Computed values

At the HSE06 hybrid DFT level, the (10-10) surface of Co2Ag (space group P-3m1) (4.5 Å film) shows a calculated bandgap energy of 0.00 eV.
According to HSE06 hybrid DFT, the point defect Ga(Sn) in CaPb2SnTe4 (space group P2/m, no. 10) (1 of 4 replaced) has a calculated maximum bandgap in the neighbourhood of the Fermi energy of 0.677 eV and a calculated energy gap between occupied and unoccupied states of 0.000 eV.
At the HSE06 hybrid DFT level, the point defect Ga(Ni) in δ-Al3Ni2 (space group P-3m1, no. 164) (1 of 12 replaced) (remark: doubtful: it includes the strain energy of another functional's geometry) shows a substitutional energy of 1.45 eV.
At the r2SCAN+D3(BJ) level, a nanosheet of HfTi2Te6 (space group P-31m, no. 162) (number of layers: 2) shows a density of electronic states g(E) within roughly 0.2 eV on either side of the Fermi level of 0.387 states/eV per atom.
According to r2SCAN+D3(BJ), a (100)-oriented NaLiZnO2 surface (space group C2/m, no. 12) (21.1-Å-thick slab) has a γ_surf of 0.77 J/m^2.
According to HSE06 hybrid DFT, ZrV4Ru5 (space group P4/mmm, no. 123) has a density of electronic states g(E) within roughly 0.4 eV on either side of the Fermi level of 0.774 states/eV per atom.
At the PET-OMat-S (machine-learned potential) level, VMoNi12InGa (space group I4mm, no. 107) shows a mean atomic volume of 11.8 Å^3/atom.
At the DFT-LDA level, a (110)-oriented LiScAuAl surface (space group F-43m, no. 216) (9.0-Å-thick slab) shows an electron work function of 3.20 eV.
According to DFT (PBEsol), the point defect Sc(Y) in Mg3Y2Cu (space group R-3m, no. 166) (1 of 8 replaced) has a density of electronic states g(E) within roughly 0.4 eV on either side of the Fermi level of 0.983 states/eV per atom.
According to DFT (PBEsol), gallium monosulfide (GaS) (space group Pnnm, no. 58) has a calculated direct band gap of 2.153 eV. In the lab, GaS (P63/mmc) shows a smallest direct gap of 2.79 eV (powder, diffuse reflectance).
According to DFT (PBEsol), the point defect Sb(Zn) in 2H-zinc(II) sulfide (25% Sb doping) has a unit cell dimension a of 3.735 Å, a lattice constant c of 6.963 Å, a ⟨d⟩ from the doped site to its 4 NNs of 2.769 Å and a relative variation of the volume per atom of 9.267 %.
At the OFR2 level, a (100)-oriented Ga3P2As surface (space group C2/m, no. 12) (11.8-Å-thick slab) (remark: doubtful: it includes the strain energy of another functional's geometry) shows a γ_surf of 0.80 J/m^2.
According to PET-OMat-S (machine-learned potential), Cu substituting for Mg in MgY2Rh (space group P4/mmm) (1 in 8) has a substitutional energy of 0.16 eV.
According to HSE06 hybrid DFT, Rh3Pt (space group I4/mmm) has a calculated bandgap energy of 0.00 eV.
At the r2SCAN meta-GGA level, Y8CoCu3S4 (space group Cm, no. 8) shows a crystal density of 5.308 g/cm^3, an avg. NN distance r_NN of 2.709 Å, a unit cell dimension a of 7.718 Å, a cell length b of 7.876 Å, a lattice constant c of 11.37 Å and a conventional unit cell angle β of 99.77 deg.
At the DFT (PBEsol) level, Cu2NiAlTe4 (space group I-42m) shows a mean atomic volume of 25.0 Å^3/atom.
At the BEEF-vdW level, Nb substituting for Ta in TaWMoCo9 (space group R3m) (1 in 4) shows a density of electronic states g(E) within roughly 0.4 eV on either side of the Fermi level of 0.991 states/eV per atom.
According to DFT-LDA, Ga substituting for B (9-fold site) in V2MoB4 (space group Immm) (1 in 20) has a density of electronic states g(E) within roughly 0.4 eV on either side of the Fermi level of 0.433 states/eV per atom.
According to HSE06 hybrid DFT, LaFeSi3 (space group I4mm) (remark: doubtful: it includes the strain energy of another functional's geometry) has an E_f of -0.32 eV per atom.
According to rVV10, PbZnS2 (space group P3m1, no. 156) has a calculated energy gap between occupied and unoccupied states of 0.101 eV.
According to r2SCAN+D3(BJ)+SOC, a neutral Al vacancy in BaMgZn2Al2 (space group P-3m1) (24-atom cell, from the pure elements) (remark: doubtful) has a formation enthalpy of 0.81 eV.
According to HSE06 hybrid DFT, the point defect Si(As) in ScAsTe (space group P4/nmm, no. 129) (1 of 8 replaced) (remark: doubtful) has a substitutional energy of 0.76 eV.
According to r2SCAN meta-GGA, the point defect Ga(B) (next to 3 P and 1 Sb) in B3P2Sb (space group Imm2, no. 44) (1 of 27 replaced) has a unit cell dimension a of 3.390 Å, a cell length b of 10.16 Å, a lattice constant c of 4.817 Å, a ⟨d⟩ from the doped site to its 4 NNs of 2.284 Å and a relative variation of the volume per atom of 2.266 %.
At the MS-PBEl level, the point defect Sb(Te) in Mo2ReS5Te (space group Cm, no. 8) (1 of 4 replaced) shows a density of electronic states g(E) within roughly 0.4 eV on either side of the Fermi level of 0.268 states/eV per atom.